How well do first-principles methods describe RbFeS2 (C2/c)?

Density. Calculations give 3.15 g/cm³ with r2SCAN meta-GGA, 3.27 g/cm³ with r2SCAN+rVV10, 3.546 g/cm³ with DFT (PBEsol), 2.995 g/cm³ with HSE06 hybrid DFT and 3.13 g/cm³ with DFT (PBE). Experiment gives 3.21 g/cm³ (X-ray density, X-ray diffraction).

Magnon bandwidth. Calculations give 235 meV with r2SCAN meta-GGA. Measurements give 203 meV (highest magnon energy, roughly, at 4 K, by inelastic neutron scattering, on a powder).